Within DFT (PBEsol), orthorhombic Sr2CuIrIn4 (No. 38) (remark: without LO-TO splitting) is found to have a top zone-centre optical mode of 159 1/cm.
rhombohedral Sn3SbO4F3 (No. 146) was studied in DFT-LDA (remark: doubtful), where its effective mass of electrons equals 1.74 m0.
Measurements on unstrained PdTe (NiAs type, P63/mmc) find a = 4.152, c = 5.672 Å (298 K). Measurements on unstrained PdTe (kotulskite, nickeline type, P63/mmc) find a density of 9.18 g/cm³. Within DFT (r2SCAN), NiAs-type palladium monotelluride (biaxially strained by +2.4% in the (10-10) plane) is found to have a lattice constant c of 5.874 Å, a theoretical density of 8.795 g/cc, an average nearest-neighbor distance ⟨dNN⟩ of 2.775 Å, a shortest Te–neighbor distance in the first coordination shell of 2.775 Å, a longest Te bond length in the first coordination shell of 2.843 Å and a (10-10) out-of-plane strain of -3.081 %.
SrLiAs (P63/mmc) was studied in HISS, where its bulk modulus B0 equals 44 GPa.
As measured, SnO2 (P42/mnm) has a volume of 11.92 Å³/atom (diffraction). Within SevenNet-0 (machine-learned potential), fluorite-type tin dioxide (No. 225) is found to have an average volume per atom of 11.4 Å^3/atom.
Within Hartree-Fock, tetragonal RbHgP (No. 129) is found to have a calculated bandgap energy of 4.76 eV.
Within HSE12, hexagonal VAuAl (No. 194) (remark: not the ground state) is found to have a calculated bandgap energy of 0.00 eV.
orthorhombic SrNi2Zn2 (No. 69) was studied in HSEsol, where its average volume per atom equals 17.0 Å^3/atom.